First-principles data

Task: estimate the DFT (r2SCAN) result for the point defect Ga(B) in Ni3Zn2B [C2/m] (1 in 6).
Answer: D(E) averaged from about 0.4 eV below to about 0.4 eV above E_F 0.403 states/eV per atom

Task: estimate the WC result for the neutral point defect V(Pd) in 1T-palladium diselenide [P-3m1] (27-atom cell, Se-rich) (remark: doubtful: it includes the strain energy of another functional's geometry).
Answer: ΔE_f 1.35 eV

Q: What does DFT (r2SCAN) give for RuB2 [Pmmn]?
A: The lattice constant a is 2.870 Å, the b-axis lattice constant is 4.646 Å, the cell length c is 4.040 Å, the mass per unit volume is 7.564 g/cc, the average nearest-neighbor distance is 1.933 Å and the min. internuclear distance is 1.822 Å.
Experiment gives it a = 4.646, b = 2.866, c = 4.046 Å (orthorhombic, powder XRD, on the paper's own axes) and a density of 7.567 g/cm³ (X-ray).

Q: What does DFT (r2SCAN) give for the (10-10) surface of Mg2NiSi [P6_3/mmc] (10.6 Å film)?
A: The average nearest-neighbor distance is 2.472 Å, the film thickness (nucleus to nucleus) is 9.332 Å and the min. internuclear distance is 2.199 Å.

Q: What does TM give for the (111) surface of vacancy-ordered double perovskite potassium hexachlorotitanate [Fm-3m] (5.6 Å film)?
A: The electron affinity is 4.47 eV.

Q: What does BEEF-vdW give for the (100) surface of ZrPd2Al5 [I4/mmm] (4.1 Å film)?
A: The D(E) averaged from about 0.2 eV below to about 0.2 eV above E_F is 0.671 states/eV per atom.

Q: What does DFT-PBEsol give for InAl2BAs4 [R3m]?
A: The lowest zone-center optical phonon frequency (negative if imaginary) is 41.38 1/cm.

Task: estimate the BLYP result for SrPdIn2Ga2 [Cmc2_1].
Answer: D(E) averaged from about 0.4 eV below to about 0.4 eV above E_F 0.415 states/eV per atom

Task: estimate the PET-MAD-S 1.6+D3(BJ) (machine-learned potential) result for BaSr3Pt4Te4 [C2/m].
Answer: speed of sound (shear waves, polycrystal) 1.832 km s⁻¹ and elastic Debye temperature θ_D 203.8 K

Task: estimate the hybrid DFT (HSE06) result for Au4In3Sb [Pmm2] (remark: doubtful: it relaxed to a cell whose proportions differ from the given one's by over 8%).
Answer: mean atomic volume 21.4 Å³ per atom

Q: What does DFT (r2SCAN) give for the (11-20) surface of silver indium selenide [P3m1] (4.3 Å film)?
A: The ionization potential is 5.95 eV.

Task: estimate the hybrid DFT (HSE06) result for Sr3Au2Al7 [C2/m].
Answer: D(E) averaged from about 0.4 eV below to about 0.4 eV above E_F 0.353 states/eV per atom

Q: What does PET-OMat-S (machine-learned potential) give for SrLa3LiMg [I4/mmm]?
A: The formation energy from the elements is 0.06 eV atom⁻¹.

Task: estimate the AM05 result for the point defect As(O) in cadmium oxide [Fm-3m] (1 in 16).
Answer: D(E) averaged from about 0.4 eV below to about 0.4 eV above E_F 0.239 states/eV per atom

Q: What does DFT (r2SCAN) give for Ge substituting for Ga (next to 6 Cr, 4 Ga and 4 Mn) in Cr3MnGa2 [P4mm] (1 in 8)?
A: The D(E) averaged from about 0.4 eV below to about 0.4 eV above E_F is 0.730 states/eV per atom.

Q: What does DFT (LDA) give for TaNbN [Cm] (remark: doubtful: it includes the strain energy of another functional's geometry)?
A: The formation energy from the elements is -1.23 eV atom⁻¹.

Q: What does DFT (r2SCAN) give for a film, in (100) orientation, of Zr2Sn (about 8 Å thick, with Pb for the outermost Sn)?
A: The work function Φ is 3.88 eV.

Task: estimate the MGGAC result for the neutral point defect Rh(Al) (next to 8 Rh) in Rh3PtAl4 [P4/mmm] (32-atom cell).
Answer: D(E) averaged from about 0.4 eV below to about 0.4 eV above E_F 0.398 states/eV per atom

Task: estimate the PBEsol+DMFT result for La2FeAlO6 [I4/m] (remark: not the ground state).
Answer: largest screened d-shell local moment in the paramagnetic phase 4.672 Bohr magnetons and largest instantaneous d-electron local moment 4.702 Bohr magnetons

Task: estimate the hybrid DFT (HSE06) result for GeAs2Te4 [R-3m].
Answer: calculated maximum bandgap in the neighbourhood of the Fermi energy 0.540 eV and calculated highest occupied to lowest unoccupied eigenvalue gap 0.540 eV

Task: estimate the r²SCAN+SOC result for the (10-11) surface of Y4Ir2Pd [R-3m] (8.2 Å film) (remark: doubtful: it includes the strain energy of another functional's geometry).
Answer: surface formation energy 1.43 J m⁻²

Task: estimate the rVV10 result for the neutral point defect V(Se) (site 5 of 8) in TaSnPt2Se8 [Pm] (24-atom cell).
Answer: D(E) averaged from about 0.4 eV below to about 0.4 eV above E_F 0.356 states/eV per atom

Task: estimate the DFT (LDA) result for Mg4Ge2SnSiN8 [C2] (remark: doubtful: it includes the strain energy of another functional's geometry).
Answer: formation energy from the elements -1.05 eV atom⁻¹

Q: What does DFT (r2SCAN) give for the point defect Ga(Fe) (next to 8 Fe) in Fe3Ge [Fm-3m] (1 in 24)?
A: The substitutional energy is 0.73 eV.